First-principles data

* TiSiC2 (P3m1, #156), +3% biaxial strain in the (0001) plane: PBEsol strain-induced change in total energy 23.07 meV/atom, mean in-plane stress σ_∥ (positive = tensile) 10.16 GPa
* BaMoS4 (I41/a), -3% uniaxial strain along [001]: r2SCAN a 6.554 angstrom, lattice constant c 15.84 angstrom, ρ 3.528 g/cc, average nearest-neighbor distance 2.366 angstrom, smallest first-neighbour distance of barium 3.258 angstrom, longest Ba–X distance (X = first-shell neighbor) 3.262 angstrom
* Zn3TlPAs2 (P-6m2, #187), +1% biaxial strain in the (0001) plane: r2SCAN computed band gap E_g 0.0 eV
* RuNiAl2 (P4/mmm, #123), +1.6% biaxial strain in the (001) plane: PBE (remark: without LO-TO splitting) top zone-centre optical mode 381 cm^-1
* matlockite (PbFCl) (P4/nmm): MACE-MPA-0 (machine-learned potential) cell volume per atom 21 Å^3/atom [observed: volume 20.31 Å³/atom (diffraction)]
* Mo3ReS4Se4 (Pm, #6), -1.2% biaxial strain in the (001) plane: r²SCAN+D3(BJ) a 5.532 angstrom, lattice parameter b 3.184 angstrom, lattice constant c 12.79 angstrom, ρ 6.767 g/cc, average nearest-neighbor distance 2.425 angstrom, smallest first-neighbour distance of molybdenum 2.388 angstrom
* ZrHf3Si4 (Cmc21): r2SCAN E_f -0.9 eV atom⁻¹
* Ti4W3IrSi8 (Pm, #6), +1% uniaxial strain along [010]: PBE N(E) within ~0.4 eV of E_F 0.608 states/eV per atom